Calculated properties

| crystal | symmetry | functional | remark | result | experimental value |
|---|---|---|---|---|---|
| (100) MgSc2O4 surface | Fd-3m, #227 | band alignment in G0W0 (on r2SCAN's bands) | - | G0W0 ionization potential of the most stable surface 7.40 eV; G0W0 electron affinity of the most stable surface 0.58 eV | - |
| (120) Te2SO7 surface | Pmn21, #31 | r2SCAN+D4 | - | surface formation energy 0.5 J/m^2 | - |
| Sm2MnRhO6 | P21/c, #14 | r2SCAN meta-GGA | - | theoretical density 7.84 g/cc; E_hull (compound itself excluded from the hull) 27 meV/atom | - |
| Zr3TaMo4C8 | P63/mmc, #194 | r2SCAN meta-GGA | - | ΔHf -0.5 eV atom⁻¹ | - |
| NbSi | Pnma, #62 | r2SCAN meta-GGA | - | theoretical density 6.54 g/cc; E_hull (compound itself excluded from the hull) 60 meV/atom; cohesion energy 6.14 eV atom⁻¹; density of states at the Fermi energy 0.54 per eV per atom | - |
| magnesium antimonate | P42/mnm, #136 | HSE06 hybrid DFT | - | average volume per atom 11 Å³/atom | volume = 10.97 Å³/atom (diffraction) |
| KTl3V2Sb2O12 | Pm | r2SCAN+rVV10 | - | total magnetic moment per atom 0.0 μB/atom | - |
| Ni3Hg2Sn | Fmm2 | r2SCAN meta-GGA | - | average volume per atom 17 Å³/atom | - |
| strontium digermanide | P63mc, #186 | r2SCAN+rVV10 | - | modulus of rigidity (G) 37 GPa; elastic modulus 89 GPa | - |
| ErScS3 | Pnma, #62 | HSE06 hybrid DFT | 4f levels left out | theoretical Eg^dir 2.96 eV | - |
| BaPt5 | P6/mmm | r2SCAN meta-GGA | - | theoretical energy band gap 0.0 eV | - |
| NiTi(PO4)2 | P21/c, #14 | r2SCAN+U | - | modulus of rigidity (G) 65 GPa; elastic modulus 159 GPa | - |